First-principles data

Calculations on GaSm$_4$SbS$_9$ (#41) with DFT (r2SCAN) yield a cell volume per atom of 23.1 Å³ per atom. As measured, it has a volume of 22.52 Å³/atom (293 K, diffraction).